{"formula": "AlHf2Ti", "sg": "P4/mmm", "case": "on the lattice of HgHf2Ti", "xc": "DFT-PBEsol", "calculated electronic band gap [eV]": 0.00}
{"formula": "ordered Sn0.5Si0.5P", "sg": "I-42d", "xc": "r2SCAN+SOC", "average DOS within approximately ±0.2 eV of the Fermi level [states/eV per atom]": 0.123}
{"formula": "BaIrGe2", "sg": "R-3m", "xc": "DFT-PBEsol", "single-crystal elastic constant C13 [GPa]": 53.24, "single-crystal elastic constant C33 [GPa]": 99.47, "single-crystal elastic constant C44 [GPa]": 45.12, "Poisson's ratio (Voigt–Reuss–Hill average)": 0.323, "polycrystalline longitudinal sound velocity [km s⁻¹]": 3.852, "transverse elastic wave velocity in the polycrystal [km s⁻¹]": 1.970}
{"formula": "Ge1 K1 Mg3 P4 Rb1", "sg": "P2", "case": "uniaxial strain ε = +1.2% along [001]", "xc": "DFT-HSE06", "calculated minimum direct band gap [eV]": 2.021, "E(ε) − E(0) [meV/atom]": 0.274, "uniaxial tensile stress (negative in compression) [GPa]": 0.279}
{"formula": "As", "sg": "R-3m", "xc": "rVV10", "average volume per atom [Å3/atom]": 29.1, "measured": "As (Cmce): volume 22.13 Å³/atom (diffraction)"}
{"formula": "Bi1 K1 Nb2 O6", "sg": "P4mm", "xc": "DFT-r2SCAN", "calculated density [g/cm³]": 6.543, "mean NN distance [Å]": 2.134, "a [Å]": 5.795, "c [Å]": 4.005, "⟨d⟩ from the Nb site to its 5 NNs [Å]": 2.032}
{"formula": "C2 N1 O3 Y6", "sg": "C2/m", "xc": "DFT-PBEsol", "remark": "without LO-TO splitting", "top zone-centre optical mode [cm⁻¹]": 555}
{"formula": "Sn1 Te4 Zr1", "sg": "I-4", "xc": "DFT-r2SCAN", "average volume per atom [Å3/atom]": 40.3}
{"formula": "WAl", "sg": "Fd-3m", "xc": "vdW-DF2", "remark": "without LO-TO splitting", "top zone-centre optical mode [cm⁻¹]": 313}
{"formula": "Ga1 Ge1 Ti4", "sg": "P-6m2", "xc": "DFT-HSE06", "remark": "doubtful: the k-mesh, or the interpolation on it, may be too coarse", "average DOS within approximately ±0.2 eV of the Fermi level [states/eV per atom]": 0.571}
{"formula": "Ca1 Mo2 O5", "sg": "P21/m", "case": "-1.5% (100) biaxial strain", "xc": "HSE03", "E(ε) − E(0) [meV/atom]": 4.949, "average in-plane normal stress (+ tensile, − compressive) [GPa]": -4.251}
{"formula": "HfSnO4", "sg": "P21/c", "xc": "DFT-PBEsol", "bulk modulus K [GPa]": 209}
{"formula": "H2 I1 Na1 S1", "sg": "Pmma", "xc": "DFT-r2SCAN", "E_form [eV/atom]": -0.73}
{"formula": "ordered Ba0.5Sr0.5SnN2", "sg": "I-4", "case": "uniaxial strain ε = +1% along [110]", "xc": "DFT-PBEsol", "remark": "doubtful", "low-frequency dielectric constant": 17.3}
{"formula": "Cr1 Ta2 Ti1", "sg": "P4/mmm", "xc": "DFT-r2SCAN", "remark": "without LO-TO splitting", "top zone-centre optical mode [cm⁻¹]": 246}
{"formula": "Cs1 F6 Ge1 Li1", "sg": "P312", "case": "-3% (0001) biaxial strain", "xc": "HSE06+BSE", "binding energy of the lowest zero-momentum exciton [eV]": 2.872, "lowest bright exciton energy [eV]": 6.559, "n_BSE(589 nm)": 1.485}
{"formula": "S3 Sn2", "sg": "C2/m", "xc": "r2SCAN+rVV10", "E_form [eV/atom]": -0.52, "measured": "S3 Sn2 (Pnma): formation enthalpy -263.59 kJ/mol (298 K)"}
{"formula": "Ta1 W5", "sg": "Cmmm", "case": "uniaxial strain ε = -1.2% along [001]", "xc": "AM05", "average DOS within approximately ±0.2 eV of the Fermi level [states/eV per atom]": 0.367}
{"formula": "Co1 Fe1 Ga1 V1", "sg": "F-43m", "case": "-0.8% (001) biaxial strain", "xc": "DFT-r2SCAN", "average volume per atom [Å3/atom]": 11.5}
{"formula": "Be2Zn3S4Se", "sg": "I-4m2", "case": "+1.2% shear strain between [100] and [001]", "xc": "DFT-PBEsol", "low-frequency dielectric constant": 8.5}
{"formula": "ordered Hf0.5Zr0.25Ti0.25N", "sg": "P3m1", "xc": "DFT-PBEsol", "softest optical mode frequency at q = 0 (negative if unstable) [cm⁻¹]": 99.68, "e-ph resistivity at 300 K (I ∥ ab) [uOhm cm]": 30.13, "ρc (phonon-limited, 300 K) [uOhm cm]": 9.869, "λ": 0.363, "mean free path le of conduction electrons at 300 K [nm]": 8.648}
{"formula": "Ca3GaO", "sg": "Pm-3m", "case": "-0.8% biaxial strain in the (001) plane", "xc": "DFT-HSE06", "remark": "without LO-TO splitting", "top zone-centre optical mode [cm⁻¹]": 306}
{"formula": "Au4 Si1", "sg": "I-42m", "case": "uniaxial strain ε = -1.5% along [110]", "xc": "DFT-r2SCAN", "average Poisson strain [%]": 0.656}
{"formula": "In3 Ta5", "sg": "Cmmm", "xc": "PET-OMat-S (machine-learned potential)", "remark": "without LO-TO splitting", "top zone-centre optical mode [cm⁻¹]": 185}
{"formula": "La1 Rh2 Zn3", "sg": "P6/mmm", "case": "uniaxial strain ε = +2% along [1-100]", "xc": "HISS", "average DOS within approximately ±0.2 eV of the Fermi level [states/eV per atom]": 0.469, "E(ε) − E(0) [meV/atom]": 1.412, "uniaxial tensile stress (negative in compression) [GPa]": 1.414}
{"formula": "wurtzite ZnS", "case": "+2.25% uniaxial deformation along [1-100], cell otherwise fixed", "xc": "DFT-PBEsol", "calculated electronic band gap [eV]": 2.03, "measured": "unstrained ZnS (2H, P63mc): band gap 3.91 eV (2 K, gap at Gamma)"}
{"formula": "inverse Heusler Ti2CoGa", "xc": "DFT-PBEsol", "softest optical mode frequency at q = 0 (negative if unstable) [cm⁻¹]": 167.9}
{"formula": "BiSbS2O6F2", "sg": "Pm", "xc": "optPBE-vdW", "E_form [eV/atom]": -1.59}
{"formula": "Mg5 N2 Sb2 Sr1", "sg": "I4/mmm", "xc": "SCAN", "electron effective mass m* [m₀]": 0.11}
{"formula": "Cs2SrZnBr6", "sg": "Fm-3m", "xc": "MACE-MPA-0 (machine-learned potential)", "bulk modulus K [GPa]": 21}
{"formula": "ordered In0.75Ga0.25Se", "sg": "R3m", "case": "uniaxial strain ε = -0.8% along [11-20]", "xc": "r2SCAN+D3(BJ)", "a [Å]": 3.950, "c [Å]": 50.26, "calculated density [g/cm³]": 5.383, "mean NN distance [Å]": 2.595, "d_min(Ga–first shell) [Å]": 2.514, "first-shell Ga bond distance (max.) [Å]": 2.615}
{"formula": "Ca1 Se5 Zn4", "sg": "I-4m2", "xc": "r2SCAN+rVV10", "average volume per atom [Å3/atom]": 24.5}